Calculated properties

orthorhombic Ni2Co3Si10 (Immm, no. 71), +1.5% isotropic strain within the (001) plane
functional: GGA-PBEsol
cell parameter a: 3.820 Å
b lattice parameter: 5.413 Å
c lattice constant: 18.62 Å
volumetric mass density: 4.960 g/cm³
nearest-neighbor distance averaged over all atoms: 2.303 Å
distance from cobalt to the closest atom in its first coordination shell: 2.293 Å

trigonal Mg2CaSb2 (P-3m1, no. 164), -0.75% isotropic strain within the (0001) plane
functional: MS2
energy relative to the unstrained structure: 0.933 meV per atom
avg. in-plane stress (+ = tension): -0.753 GPa

Ti2Pt2GeSi (Pmn21)
functional: revTPSS
remark: doubtful: it includes the strain energy of another functional's geometry
ΔE_f: -0.97 eV atom⁻¹

PtPd2NiSi4 (Pm), -0.8% biaxial strain in the (001) plane
functional: PET-OMat-S (machine-learned potential)
energy relative to the unstrained structure: 1.154 meV per atom
avg. in-plane stress (+ = tension): -1.669 GPa

orthorhombic zirconium oxide (Pca21, no. 29), 8 GPa
functional: GGA-PBE
calculated minimum direct energy gap: 4.008 eV
measured: ZrO2 (monoclinic, P21/c) at ambient pressure: smallest direct gap = 5.3 eV (electron energy loss spectroscopy)

PbSeO3, sheet
functional: TPSS
calculated minimum direct energy gap: 1.634 eV

trigonal chromium disulfide (P-3m1, no. 164)
functional: DFT-LDA
net magnetization: 0.68 μB per atom

rhombohedral Zr3CN (R3c, no. 161)
functional: PET-OMat-S (machine-learned potential)
min. optical phonon freq. at Γ (imag. as negative): 146.7 1/cm

ScInSb2Te6, sheet
functional: HSEsol
calculated minimum direct energy gap: 1.288 eV

tetragonal PdCoFe2 (P4/mmm, no. 123), ε_[100] = +1.6%, uniaxial
functional: GGA-PBE
average volume per atom: 12.8 Å³/atom

hexagonal potassium bromide (P63/mmc, no. 194)
functional: GGA-PBEsol
min. optical phonon freq. at Γ (imag. as negative): 41.47 1/cm
direction-averaged optical dielectric constant: 2.235
direction-averaged n(0): 1.495
birefringence n_∥ − n_⊥ relative to the optic axis: 0.048
measured: KBr (Fm-3m): electronic permittivity = 2.36 (square of refractive index), refractive index = 1.54 (IR window material)

tetragonal TaTiO4 (I-4m2, no. 119), +2% [100] uniaxial strain, lateral dimensions fixed
functional: GGA-PBE
net magnetization: 0.13 μB per atom